Computed values

PET-OMAD-S+D3(BJ) (machine-learned potential) predicts that ordered ZnSe0.25Te0.75 [Pmm2] has a G_VRH of 24.30 GPa, a polycrystalline Young's modulus (Hill) of 63.88 GPa, a ν_VRH of 0.314, a speed of sound (longitudinal, polycrystalline) of 3.909 km s⁻¹, a transverse elastic wave velocity in the polycrystal of 2.035 km s⁻¹ and a Debye temperature derived from elastic moduli of 230.1 K.
PET-MAD-S 1.6 (machine-learned potential) gives AuHgPbAs2 [Cm] (remark: without LO-TO splitting) a top zone-centre optical mode of 248 cm^-1.
Measurements on GaN (F-43m) find a Knoop hardness of 17.95 GPa (zincblende). Measurements on GaN (P63mc) find a transverse speed of sound of 4.444 km/s (single crystal, average of measured single-crystal elastic constants) and a Debye temperature of 600 K (298 K). Measurements on GaN (wurtzite, P63mc) find a Poisson's ratio of 0.23 and a longitudinal speed of sound of 8 km/s. LDA predicts that zinc-blende gallium(III) nitride has a ν_VRH of 0.266, a theoretical Vickers hardness (H_v, empirical model) of 16.61 GPa, a speed of sound (longitudinal, polycrystalline) of 7.465 km s⁻¹, a transverse elastic wave velocity in the polycrystal of 4.214 km s⁻¹ and a Debye temperature derived from elastic moduli of 623.2 K.
vdW-DF2 predicts that ScAlN2 [P3m1] (+3.6% uniaxial strain along [11-20]) has a theoretical energy band gap of 3.1 eV.
LDA predicts that HfZrS2Se2 [P3m1] ((0001)-plane biaxial strain: +2.4%, cell clamped out of plane) has a theoretical lowest direct band-gap energy E_dir of 1.020 eV.
rev-vdW-DF2 gives InB3N2As2 [Pmm2] a formation energy per atom of 0.4 eV per atom.
PBE predicts that Na2PdC2 (sodium palladium carbide) [P-3m1] ((0001) biaxial strain, ε = -2%) has an atomic volume of 18 Å³ per atom.
PET-OMat-S (machine-learned potential) predicts that silicon has a ΔE relative to I-43m of -85.22 meV per atom.
PBEsol gives B2 MgAu [Pm-3m] (at 8 GPa) a theoretical energy band gap of 0.0 eV.
PBE gives RbLaAl2Ge2 [Pmm2] (on the lattice of CsLaAl2Ge2) a ⟨d_NN⟩ of 2.833 Å and a ⟨d⟩ from the Rb site to its 12 NNs of 3.594 Å.
PBEsol predicts that V2CrTa3C6 (vanadium chromium tantalum carbide) [C2/m] ((100) biaxial strain, ε = +0.8%) has an atomic volume of 10 Å³ per atom.
GFN1-xTB (tight binding) gives ordered Ge0.6Si0.4 [R-3m] ((0001) biaxial strain, ε = +2.4%) an atomic volume of 24 Å³ per atom.
r2SCAN predicts that Pd4Au3Ag2Sn3 [P-3m1] (+1.2% biaxial strain in the (11-20) plane) has an atomic volume of 18 Å³ per atom.
r2SCAN predicts that TiHfCN [R3m] (uniaxial strain ε = +3% along [0001]) has a density of states within about 0.2 eV of the Fermi energy of 0.301 states/eV per atom, a mean carrier speed at the Fermi energy of 6.700 10⁵ m/s, a strain energy of 13.64 meV per atom and a uniaxial tensile stress (negative in compression) of 13.28 GPa.
PBEsol gives TiB [P4/mmm] a density of states within about 0.4 eV of the Fermi energy of 0.568 states/eV per atom.
HSE06@PBE gives GeHf5N8 [I-4] a theoretical lowest direct band-gap energy E_dir of 3.144 eV.